Formula & Symmetry & System & lab value & Theory & Remark & Result \\
\hline
H3SBr & R3m & +1.5% uniaxial strain along [1-100] & - & r2SCAN+D4 & - & total energy per atom referenced to zero strain 0.234 meV per atom; axial stress under uniaxial loading (tensile positive) 0.344 GPa \\
antifluorite dilithium telluride & Fm-3m, cubic & -1.5% (001) biaxial strain & - & DFT-HSE06 & - & calculated E_gap 3.1 eV \\
CaFeOS & P21, monoclinic & +2.4% (100) biaxial strain & - & PBEsol+SOC & - & magnetization M 0.0 Bohr magnetons per atom \\
Sc4InSnC2 & P-6m2, hexagonal & - & - & SevenNet-l3i5 (machine-learned potential) & - & lowest q = 0 optical phonon frequency ν_opt (minus sign if imaginary) 57.11 cm⁻¹ \\
Cs4Cu4TeSe3 & Cm, monoclinic & - & - & MACE-MPA-0 (machine-learned potential) & - & shear sound speed (polycrystalline) 1.093 km/s; Debye temperature from elastic constants 107.3 K \\
In3AlN3Sb & Cm, monoclinic & - & - & DFT-HSE06 & doubtful & calculated E_g^dir 0.433 eV \\
LiBeZrAu & F-43m, cubic & - & - & PET-OMAD-S+D3(BJ) (machine-learned potential) & - & formation energy from the elements -0.2 eV per atom \\
Cs3OI & Pm-3m, cubic & using the Rb3OI cell parameters & - & DFT-r2SCAN & - & mean nearest-neighbour distance 3.019 Å; ⟨d⟩ from the Cs site to its 2 NNs 2.788 Å \\
SnGe2C & R3m, rhombohedral & at 4 gigapascals & - & DFT-r2SCAN & - & volume change -3.894 % \\
Zn2Sn2AsBi2Sb & P1 & - & - & DFT-PBEsol & - & cell volume per atom 31 Å^3/atom \\
La2Cu3Ge & Pmm2, orthorhombic & using the La2Zn3Ge cell parameters & - & DFT-PBEsol & - & electrical resistivity at 300 K 65 micro-ohm cm \\
Ag2CuSiTe4 & I-42m, tetragonal & +1% [001] uniaxial strain & - & DFT-HSE06 & - & calculated E_gap 0.0 eV \\
Li2CsCl3 & Immm, orthorhombic & - & - & BEEF-vdW & - & cell volume per atom 26 Å^3/atom \\
baddeleyite-type TaNO & - & - & volume = 10.66 Å³/atom (diffraction) & r2SCAN+D3(BJ)-ATM+SOC & - & cell volume per atom 11 Å^3/atom \\
Nb2CuGe & P4/mmm, tetragonal & - & - & HSEsol & without LO-TO splitting & highest optical phonon frequency at Γ 286 cm⁻¹ \\
W2Ge & P-3m1, trigonal & - & - & HISS+SOC & - & calculated E_gap 0.0 eV \\
Na2GeMoN4 & I-4 & - & - & PET-OMat-S+D3(BJ) (machine-learned potential) & - & cell volume per atom 14 Å^3/atom \\
LiAg3I4 & I-42m, tetragonal & - & - & DFT-r2SCAN & - & cell volume per atom 35 Å^3/atom \\
EuCo2P2 & I4/mmm, tetragonal & - & - & DFT-r2SCAN & doubtful: it relaxed to a cell whose proportions differ from the given one's by over 8% & cell volume per atom 15 Å^3/atom \\
LiCuAl2Te4 & I-4 & - & - & MS0 & - & directional harmonic mean hole mass ⟨1/m_h*⟩⁻¹ 0.453 m0 \\
ScY2Ga2N5 & R3m, rhombohedral & - & - & DFT-HSE06 & - & lowest q = 0 optical phonon frequency ν_opt (minus sign if imaginary) 22.74 cm⁻¹ \\
YCd2AsO6 & R3, rhombohedral & using the YCd2SbO6 cell parameters & - & DFT-PBEsol & - & calculated E_g^dir 1.405 eV \\
CoGe2 (cobalt digermanide) & P-62m, hexagonal & - & - & PBEsol+DMFT & - & largest persistent d-electron local moment in the paramagnet 0.346 μ_B; maximum short-time (τ = 0) d-shell moment 1.435 μ_B; mass enhancement factor 1.415 \\
NaBO2 (sodium metaborate) & Cmc21, orthorhombic & +3% [010] uniaxial strain & unstrained NaBO2 (R-3c): volume = 11.08 Å³/atom (diffraction) & DFT-r2SCAN & - & cell volume per atom 13 Å^3/atom \\
Sc2GeS & R-3m, rhombohedral & - & - & DFT-r2SCAN & - & cell volume per atom 19 Å^3/atom \\
Hf2ZrCN2 & P3m1, trigonal & - & - & DFT-PBEsol & - & elastic stiffness coefficient c33 460.8 GPa; elastic stiffness coefficient c44 203.5 GPa; Poisson's ratio (Voigt–Reuss–Hill average) 0.219; longitudinal wave velocity of the polycrystalline aggregate 6.653 km/s; shear sound speed (polycrystalline) 3.989 km/s; Debye temperature from elastic constants 576.1 K \\
HfTi2GeO8 & Imm2, orthorhombic & - & - & DFT-PBEsol & - & cell volume per atom 11 Å^3/atom \\
NaSr2AcTe3Se & Pm, monoclinic & - & - & DFT-r2SCAN & - & calculated E_gap 1.7 eV \\
AuAlSe2 & P42/m, tetragonal & - & - & DFT-HSE06 & - & calculated E_g^dir 4.082 eV \\
Sc2TaNbGe2 & P-4m2, tetragonal & - & - & DFT-r2SCAN & - & cell volume per atom 19 Å^3/atom \\
VP4 (vanadium tetraphosphide) & C2/c, monoclinic & - & - & DFT (LDA) & - & density of states within about 0.2 eV of the Fermi energy 0.477 states/eV per atom \\
Zn3SeTe2 & P3m1, trigonal & - & - & PET-OMat-S (machine-learned potential) & - & lowest q = 0 optical phonon frequency ν_opt (minus sign if imaginary) 34.78 cm⁻¹; directionally averaged lattice thermal conductivity κ_L at 300 K 7.943 W/m·K; lattice thermal conductivity perpendicular to the c axis at 300 K 7.963 W/m·K; κ_ph ∥ c at 300 K 7.903 W/m·K; isotopically pure lattice thermal conductivity κ_pure at 300 K, averaged over x, y and z 8.194 W/m·K \\